First-principles data

compound; symmetry; case; functional; result; expt.
Zr3Ag4Ge2; P-62m; -; PBE; density of states within about 0.2 eV of the Fermi level 0.456 states/eV per atom; -
Sr4RhMnO8; P4/mmm; -; r²SCAN; largest spin moment on one atom 2.980 μB; -
BaCaTi2O6; P4/mmm; +6.75% shear strain between [110] and [001]; r²SCAN; theoretical smallest direct gap 2.343 eV; -
NbW2MoS8; Pmm2; +1% biaxial strain in the (010) plane; r2SCAN+D3(BJ); "longest distance from S to its first shell of neighbours 2.457 Å; strain normal to the (010) plane -0.312 %"; -
HfWN2; P-3m1; -; PBE; volume 10.9 Å³/atom; -
Hg2Zn3SeTe4; Imm2; -; PET-MAD-S 1.6 (machine-learned potential); formation energy -0.46 eV/atom; -
Sr2SnS4; Ama2; -; HSE06@PBE; theoretical smallest direct gap 3.442 eV; -
Bh CoPt; -; at 4 GPa; MEAM (force field); volume 13.4 Å³/atom; CoPt (P4/mmm) at ambient pressure: volume 13.34 Å³/atom (diffraction)